Calculated properties

Experimentally, unstrained Ca (Fm-3m) has a band gap of 0 eV (a metal, no gap). We ran WC on fcc Ca (space group Fm-3m) (+3% uniaxial strain along [111]) and found that its calculated band gap is 0.00 eV. When Mg2CuInSe4 (space group No. 121) is calculated with GW (G0W0@HSE06), the calculated band gap is 1.99 eV.